Computed values

antimony selenobromide [P3m1], lattice parameters set to SbSeCl values by LDA → calculated band gap Eg 0.58 eV; vs measured: unstrained SbSeBr (SbSI type, Pnma): band gap = 1.84 eV
CsO4Rb2Re [I-4], +2.4% (001) biaxial strain, out-of-plane dimension fixed by HSE06 → calculated band gap Eg 3.21 eV
VPd3 [R-3m] by BLYP → calculated band gap Eg 0.00 eV
vanadium dioxide(R), under 10 GPa by HSE12s (remark: doubtful) → calculated band gap Eg 0.93 eV; vs measured: VO2 (monoclinic, P21/c) at ambient pressure: band gap = 0.7 eV (low-temperature semiconducting phase)
ordered LiCd0.5Zn0.5As [R3m] by M06-SX → calculated band gap Eg 1.07 eV
Br6InRb [P1] by revTPSS → calculated band gap Eg 2.42 eV
Ti3Rh2Pd [P4/mmm] by r2SCAN → calculated band gap Eg 0.00 eV
CaLuS2 [P4/mmm] by PBEsol → calculated band gap Eg 0.00 eV
CaPdCuGa [R3m] by TASK → calculated band gap Eg 0.00 eV
CaO2Zn [Cmcm] by r²SCANh → calculated band gap Eg 3.68 eV
Bi2Se2Te [I4/mmm] by HISS → calculated band gap Eg 0.00 eV; vs measured: Bi2Se2Te (alloy, R-3m): band gap = 0.25 eV (ARPES at 10-80 K)
AsAuTe [Cm] by rVV10 → calculated band gap Eg 0.00 eV
ordered AgGaS1.5Te0.5 [C2], ε_biax = +1.5% in the (010) plane by HSE06 → calculated band gap Eg 1.88 eV
ordered Al0.5Sc0.5N [C2/m] by HSE06 → calculated band gap Eg 1.91 eV
PbSSn2Te2 [Cm] by PBEsol (remark: doubtful: the gap is so narrow that the bands may be crossed or inverted) → calculated band gap Eg 0.03 eV
H2NNa [P-42_1m] by DD-RSH-CAM → calculated band gap Eg 6.12 eV
Ruddlesden-Popper strontium orthotitanate [I4/mmm], sheared by +3% between the [100] and [001] axes by HISS → calculated band gap Eg 4.25 eV; vs measured: unstrained Sr2TiO4 (I4/mmm): band gap = 3.52 eV (powder, 295 K, diffuse reflectance)
ordered W0.5Mo0.5S1.75Se0.25 [P3m1], ε_biax = -0.75% in the (0001) plane by HSE06+D3(BJ) → calculated band gap Eg 1.10 eV
AlCSiY2 [P4/mmm], lattice parameters set to Y2GaAlC values by HSE06 → calculated band gap Eg 0.00 eV
AsNaTe2 [R3m] by PBEsol+D3(BJ) → calculated band gap Eg 0.64 eV
SnZrSSe3 [P3m1] by r²SCAN+D3(BJ) → calculated band gap Eg 0.54 eV
BaMgF2 [R-3m] by HSE06 → calculated band gap Eg 0.00 eV
L12 Au3Pt by r2SCAN → calculated band gap Eg 0.00 eV
Ag2SiS3 [Cc] by PBEsol+D3+SOC → calculated band gap Eg 1.21 eV
vacancy-ordered double perovskite cesium hafnium iodide by DD-r²SCANH → calculated band gap Eg 4.12 eV
HTeY [P-6m2], uniaxial ε_[0001] = -3.6%, ε⊥ = 0 by DD-RSH-CAM → calculated band gap Eg 1.84 eV
Lu3Se2SF3 [R32] by HSE06 → calculated band gap Eg 2.68 eV
O6PbSn2Sr [R3], -0.8% strain applied along the [0001] axis by HSE06 → calculated band gap Eg 3.63 eV
AgAuSc [I4mm], uniaxial ε_[110] = +2%, ε⊥ = 0 by HSE12s → calculated band gap Eg 0.00 eV
Co2GeNiSi [P-6m2] by revTPSS → calculated band gap Eg 0.00 eV
Al2Pd9Sn [P-3m1] by HISS → calculated band gap Eg 0.00 eV
Na2H2S [C2/c] by GW (G0W0@r²SCAN) → calculated band gap Eg 5.93 eV